Simulation summary

Q: What does PET-OMat-S (machine-learned potential) give for ordered Sn₀.₅Ge₃.₅Pb₃ (C2)?
A: The energy of formation is 0.23 eV/atom.

Task: estimate the DFT-PBE result for Ag2ZnSnS4 (I-42m) (remark: doubtful: it includes the strain energy of another functional's geometry).
Answer: energy of formation -0.37 eV/atom

Task: estimate the DFT-PBEsol result for ordered W₀.₅Mo₀.₅S₃ (P4mm).
Answer: energy of formation -0.06 eV/atom

Q: What does SevenNet-l3i5 (machine-learned potential) give for LaCo₂C₂ (I4/mmm)?
A: The energy of formation is -0.22 eV/atom.

When Zn3Sb2 (phase not stated) is measured, the formation enthalpy is -30.5 kJ/mol, or -0.0632 eV/atom (298 K).
Q: What does SevenNet-l3i5 (machine-learned potential) give for trizinc diantimonide (Zn₃Sb₂) (Pn-3m)?
A: The energy of formation is 0.10 eV/atom.

Q: What does MACE-MPA-0+D3(BJ) (machine-learned potential) give for HfSSe (P-3m1) (P-3m1-type order, 38% pairs of dissimilar atoms)?
A: The energy of formation is -1.55 eV/atom.

Q: What does PET-MAD-S 1.6 (machine-learned potential) give for AuAlPt₂F₁₂ (P-1)?
A: The energy of formation is -1.95 eV/atom.

Q: What does DFT-PBE give for Cu₂AuSn (F-43m)?
A: The energy of formation is 0.05 eV/atom.

Task: estimate the SevenNet-l3i5 (machine-learned potential) result for TiSi₂C₂Sn (P3m1).
Answer: energy of formation 0.35 eV/atom

Q: What does DFT-PBEsol give for Fe2Co3Ni3 (Pmmm)?
A: The energy of formation is -0.04 eV/atom.

Q: What does DFT-PBEsol give for Ba₂HfRuO₆ (Fm-3m)?
A: The energy of formation is -2.73 eV/atom.

Task: estimate the PET-OMAD-S+D3(BJ) (machine-learned potential) result for SbInSe₂Te (R3m).
Answer: energy of formation -0.28 eV/atom

Q: What does WC give for BaCaZr₂O₆ (P4/mmm) (remark: doubtful: it includes the strain energy of another functional's geometry)?
A: The energy of formation is -3.43 eV/atom.

Task: estimate the DFT-PBE result for Ho₁₀MnIn₃ (P6₃/mmc).
Answer: energy of formation -0.22 eV/atom

Q: What does rSCAN give for BeIn₂P₂S (P-6m2) (remark: doubtful: it includes the strain energy of another functional's geometry)?
A: The energy of formation is -0.17 eV/atom.

Q: What does DFT-PBE give for Sb₂Ga₃P₅ (R3m) (remark: doubtful: it includes the strain energy of another functional's geometry)?
A: The energy of formation is -0.09 eV/atom.

Q: What does PET-OMat-S (machine-learned potential) give for Fe₇Co₆Ni (P2/m)?
A: The energy of formation is -0.04 eV/atom.

When NiPt (P4/mmm) is measured, the formation enthalpy is -0.096 eV/atom (298 K, calorimetry).
Q: What does DFT (r2SCAN) give for NiPt (Pm-3m)?
A: The energy of formation is -0.01 eV/atom.

Task: estimate the optB88-vdW result for Au₄N₃Br₃ (C2) (remark: doubtful: it includes the strain energy of another functional's geometry).
Answer: energy of formation 0.74 eV/atom

Experiment gives ZrSiO4 (zircon, I41/amd) a formation enthalpy of -2033.4 kJ/mol (298 K).
Task: estimate the DFT-PBEsol result for zirconium silicate (ZrSiO₄) (Ima2).
Answer: energy of formation -3.00 eV/atom

Task: estimate the DFT-PBE result for WNbO₄ (Cmmm).
Answer: energy of formation -2.19 eV/atom

Q: What does DFT (LDA) give for Zr₂WTiSi₄ (Pm)?
A: The energy of formation is -0.69 eV/atom.

Q: What does MS2 give for Pb₃CdSn₂Se₆ (Cmmm) (remark: doubtful: it includes the strain energy of another functional's geometry)?
A: The energy of formation is -0.47 eV/atom.

Task: estimate the revPBE result for Co₃NiV₈ (Pm-3m) (remark: doubtful: it includes the strain energy of another functional's geometry).
Answer: energy of formation 0.41 eV/atom